First-principles data

Q: What does DFT (PBEsol) give for L12 scandium trialuminide in Pm-3m, No. 221?
A: The density of states within about 0.4 eV of the Fermi level is 0.329 states/eV per atom, the shear modulus (Hill average) is 75.42 GPa, the Young's modulus (Hill average) is 177.7 GPa, the elastic constant C11 is 189.6 GPa, the elastic constant C12 is 43.08 GPa and the elastic constant C44 is 76.88 GPa.
In experiments on it, the shear modulus is 68 GPa (L1_2, 298 K) and the Young's modulus is 166 GPa (295 K).